DFT results

According to PBEsol, corundum-type Mg4Ta2O9 [No. 165] has a high-frequency relative permittivity of 3.86.

According to BEEF-vdW, PbCuAsS3 [Pmn21] has an a of 7.764 angstrom, a cell parameter along the b axis of 8.311 angstrom and a c lattice constant of 9.092 angstrom. Experiment gives PbCuAsS3 (Pmn21) a = 7.636, b = 8.081, c = 8.747 Å (diffraction, on the paper's own axes).